DFT results

HSE06 gives H2 La1 Na1 O3 (space group Fmmm, no. 69) an optical permittivity ε_opt of 2.77, a lowest zone-centre optical mode frequency of -419 cm^-1 and a maximum zone-center phonon frequency with LO-TO splitting of 3909 cm^-1.
HSE06 predicts that NaTlAl2Te4 (space group I422) has a computed band-gap energy of 2.45 eV.
r2SCAN predicts that B1 N1 Ni1 Yb1 (space group P4/nmm, no. 129) (remark: the magnetic order is undecided) has a net spin moment of 0.00 Bohr magnetons per atom.
PBEsol, from the optical spectrum gives Ba1 Mg1 Tl3 (space group I-4m2, no. 119) (wavelength: 250, thickness: 10) a conduction-electron plasma energy of 3.90 eV.
As measured, BiVO4 (monoclinic scheelite (clinobisvanite), C2/c) has a highest zone-centre phonon of 826 cm⁻¹ (powder, Raman spectroscopy). r2SCAN predicts that tetragonal scheelite bismuth vanadium tetraoxide (remark: without LO-TO splitting) has a highest Γ-point phonon frequency of 825 cm^-1.
r2SCAN gives tantalum oxide phosphate (TaO(PO4)) (space group P4_1, no. 76) an optical permittivity ε_opt of 3.58, a lowest zone-centre optical mode frequency of 45 cm^-1, a maximum zone-center phonon frequency with LO-TO splitting of 1201 cm^-1 and an average polar-mode frequency ⟨ω⟩ of 86 cm^-1.
r2SCAN+rVV10 gives Br2 Cs1 Ge1 I1 (space group P3_1, no. 144) a volume of 37.5 A^3/atom.
r2SCAN+rVV10 predicts that Ba2 Bi3 K3 (space group I4cm, no. 108) has an E_form of -0.79 eV per atom.
HSE06 gives Ge1 Na1 O5 Sb1 (space group C2/c, no. 15) a computed minimum direct band gap of 4.16 eV, a crystallographic density Dx of 4.97 g/cm3 and a decomposition energy (negative if stable) of -23 meV atom⁻¹.
PBEsol gives Ce1 Ga1 Ni4 (space group Cmmm, no. 65) a volume of 13.7 A^3/atom.
r2SCAN, of the electrons alone, at long wavelengths predicts that Lu2 Pb1 S4 (space group Pnma, no. 62) has a RI of 2.703 and a Δn of 0.016.
In experiments on Tl3PS4 (K3PS4 type, Pnma), the density is 6.04 g/cm³ (X-ray density, X-ray diffraction). In experiments on Tl3PS4 (Pnma), the band gap is 2.0 eV (from S K emission and absorption edges, error 0.2 eV, X-ray emission and absorption) and the band gap is 2.2 eV (from P K emission and absorption edges, error 0.3 eV, X-ray emission and absorption). HSE06 gives thallium tetrathiophosphate (Tl3PS4) (space group I-43m, no. 217) a computed minimum direct band gap of 2.68 eV, a computed fundamental gap including spin–orbit effects of 2.03 eV, a crystallographic density Dx of 5.61 g/cm3 and a decomposition energy (negative if stable) of 53 meV atom⁻¹.